DFT results

Formula	Symmetry	Case	Theory	Remark	Result	measured
gallium aluminum nitride GaAl₃N₄	P4̄3m, No. 215	-0.75% (001) biaxial strain	RS-DDH	-	theoretical band gap E_g 5.00 eV	Al0.75Ga0.25N (alloy, wurtzite, P63mc): band gap = 5.25 eV (film, 300 K, deep-UV photoluminescence)
Pt4Cu	I4/mmm	-	MACE-MPA-0 (machine-learned potential)	without LO-TO splitting	highest Γ-point phonon frequency 204 cm^-1	-
MgZr2Zn	P4/mmm	-	GGA-PBEsol	-	C33 111.0 GPa; C44 71.84 GPa; Drude ħω_p (rms average over x, y and z) 4.787 eV; ab-plane unscreened plasma frequency 5.300 eV; Drude plasma frequency for light polarized along c 3.545 eV; orientationally averaged ρλ figure of merit 9.776 10⁻¹⁶ Ω m²	-
Sr-Rh compound Sr₂Rh	Fm3̄m, No. 225	-	r²SCAN	without LO-TO splitting	highest Γ-point phonon frequency 125 cm^-1	-
sodium rhodium fluoride NaRhF₆	R3̄, No. 148	-	HSE	-	max. atomic spin moment m_s 1.363 μB	-
MgHf3C	Pm-3m	-	r²SCAN	-	electron-phonon interaction constant lambda 0.326; mean free path l_e of conduction electrons at room temperature 5.949 nm	-
aluminum selenide Al₂Se₃	R3̄c, No. 167	-	GGA-PBEsol	without LO-TO splitting	highest Γ-point phonon frequency 361 cm^-1	-
hafnium cobalt nickel silicide HfCoNiSi₃	R3m, No. 160	P = 4 GPa	HSE	-	electronic density of states near the Fermi level (within about 0.2 eV) 0.256 states/eV per atom	-
Al-W compound AlW₄	I4/m, No. 87	-	GGA-PBEsol	-	min. optical phonon freq. at Γ (imag. as negative) 151.8 cm^-1	-
magnesium lead sulfide MgPb₄S₅	Immm, No. 71	-	GGA-PBEsol	-	theoretical band gap E_g 0.36 eV	-
BaLuB2O6	R-3	-	SevenNet-0 (machine-learned potential)	-	bulk modulus 68 GPa	-
Pt-Pd-Cu compound Pt₂PdCu₃	P4/mmm, No. 123	-	EAM (force field)	doubtful: it relaxed to a cell whose proportions differ from the given one's by over 8%	Hill shear modulus 50.21 GPa; Hill-averaged Young's modulus 137.2 GPa; C11 257.4 GPa; C12 113.0 GPa; C13 154.3 GPa; C33 191.6 GPa	-
lutetium scandium tantalum oxide LuScTa₂O₈	I4̄m2, No. 119	-	MACE-MPA-0 (machine-learned potential)	-	mean atomic volume 13.9 Å^3/atom	-
Ti-Cu compound TiCu	Pmma, No. 51	-	MACE-MPA-0 (machine-learned potential)	-	ΔE_f -0.07 eV/atom	TiCu (P4/nmm): formation enthalpy = -22.25 kJ/mol (calorimetry)
hafnium zirconium niobium telluride HfZrNbTe₆	P3m1, No. 156	-0.8% (0001) biaxial strain	rVV10	-	min. optical phonon freq. at Γ (imag. as negative) 20.29 cm^-1	-
zinc zirconium titanium nitride Zn₃Zr₂TiN₆	C2/m, No. 12	-	GGA-PBEsol	-	theoretical band gap E_g 0.87 eV	-
calcium copper selenide CaCu₂Se₂	P3̄m1, No. 164	-	LDA	doubtful	direction-averaged optical dielectric constant 10.25; n_avg (long-wavelength limit, mean over directions) 3.201	-
B2 AlRh	-	-1% (110) biaxial strain	rev-vdW-DF2	-	electronic density of states near the Fermi level (within about 0.2 eV) 0.305 states/eV per atom; mean magnitude of the group velocity on the Fermi surface 5.239 10⁵ m/s; strain-induced change in total energy 3.172 meV atom⁻¹; avg. in-plane stress (+ = tension) -3.888 GPa	-
calcite CCaO₃	-	+2.25% (101̄0) biaxial strain	GGA-PBEsol	-	mean atomic volume 12.5 Å^3/atom	unstrained CCaO3 (R-3c): volume = 12.27 Å³/atom (diffraction)
SrClI	C2/m	-	r2SCAN+rVV10	-	maximum phonon frequency at Γ (simulation cell) 204.5 cm^-1	-
cadmium indium lead chloride CdIn₂PbCl₆	R3, No. 146	-	LDA	-	direction-averaged optical dielectric constant 4.361; n_avg (long-wavelength limit, mean over directions) 2.088; birefringence (n_e − n_o) -0.044	-
hafnium germanide Hf₂Ge	I4/mcm, No. 140	+1.5% strain applied along the [100] axis	MS0	-	strain-induced change in total energy 2.915 meV atom⁻¹; tension-positive uniaxial stress 3.287 GPa	-
iron phosphide Fe₂P	I4/mcm, No. 140	-	SevenNet-l3i5 (machine-learned potential)	-	min. optical phonon freq. at Γ (imag. as negative) 40.98 cm^-1	-
yttrium aluminum indium nitride Y₃Al₂InN₆	C2/m, No. 12	-	r2SCAN0	-	mean atomic volume 12.4 Å^3/atom	-
lanthanum yttrium vanadium oxide LaYV₂O₈	I4̄, No. 82	-2% (100) biaxial strain	GGA-PBEsol	-	static dielectric constant 17.5	-
calcium platinum gallium silicide CaPt₂GaSi	I4mm, No. 107	-	HSE	-	bulk modulus 112 GPa	-
strontium scandium titanium oxide SrSc₂TiO₆	P3̄m1, No. 164	-	LDA	-	mean atomic volume 12.4 Å^3/atom	-
scandium indium gallium nitride Sc₆InGaN₈	R3m, No. 160	-	PET-OMat-S+D3(BJ) (machine-learned potential)	-	ΔE_f -1.59 eV/atom	-
MgCd2Hg2Se5	I-4m2	-1.2% uniaxial strain along [110]	r²SCAN	-	theoretical E_g^dir 0.479 eV	-
Ca-Y-Au-Li compound CaY₃Au₄Li₄	Cm, No. 8	-	GGA-PBEsol	-	electronic density of states near the Fermi level (within about 0.4 eV) 0.667 states/eV per atom; maximum phonon frequency at Γ (simulation cell) 414.1 cm^-1; CaAuLi–YAuLi mixing energy (Imm2 endmembers as reference) -1.468 meV atom⁻¹	-
CN₂VZr₂	Cm, No. 8	-	GGA-PBEsol	-	ΔE_f -0.96 eV/atom	-
AsSi	I4mm, No. 107	cell parameters taken from GeAs	GAM	-	min. optical phonon freq. at Γ (imag. as negative) 112.0 cm^-1	-